Calculated properties

crystal & space group & case & theory & remark & result & observed \\
\hline
KBiO2 & C2/c & (010) surface & DD-RSH-CAM, as a correction to r2SCAN+rVV10 & - & ionisation energy (DD-RSH-CAM) 4.85 eV; DD-RSH-CAM electron affinity 1.31 eV & - \\
Sr2SiSe4 & #14 & - & r2SCAN+rVV10 & - & modulus of rigidity (G) 18 GPa; tensile modulus 46 GPa & - \\
chalcopyrite zinc silicon diphosphide & #122 & - & r2SCAN+rVV10 & - & modulus of rigidity (G) 60 GPa; tensile modulus 149 GPa & - \\
alumotantite (aluminum orthotantalate) & - & - & DFT-r2SCAN & - & average volume per atom 10.0 A^3/atom & volume 10.06 Å³/atom (diffraction) \\
Ag2SnTe3 & Imm2 & - & r2SCAN+rVV10 & - & incompressibility 44 GPa & - \\
Mo2TiB2 & #127 & - & DFT-r2SCAN & - & average volume per atom 11.2 A^3/atom & - \\
Gd4CaO7 & #2 & F interstitial (F_i) & DFT-r2SCAN & may include the filling of a band, with the framework broken & binding energy (BE) of one additional F atom 2.06 eV & - \\
Mn3(PO4)2 & P21/c & - & r2SCAN+rVV10 & - & magnetic moment 0.00 μB/atom & - \\
LiCu3W4O16 & P1 & - & DFT-r2SCAN & - & incompressibility 103 GPa & - \\
WCaSr2O6 & #59 & - & DFT-HSE06 & - & calculated band gap 4.32 eV & WCaSr2O6 (double perovskite, P21/c): band gap 3.51 eV (powder, optical gap quoted from earlier work) \\
ZnNbTi2 & #139 & - & DFT-r2SCAN & the magnetic order is undecided & magnetic moment 0.17 μB/atom & - \\
Y4CO3 & #13 & - & DFT-r2SCAN & 37% if the elements aren't told apart & Wulff area ratio A_{hkl}/A_total for the dominant form 20 % & - \\